Within r2SCAN meta-GGA, Bi₂ZnO₆ [No. 136] is found to have an atomic volume of 12.8 Å³/atom.
bismuth tungsten oxide [No. 42] was studied in r²SCAN+D4, where its atomic volume equals 13.7 Å³/atom. Measurements on Bi2WO6 (Pca21) find a volume of 13.53 Å³/atom (296 K, diffraction).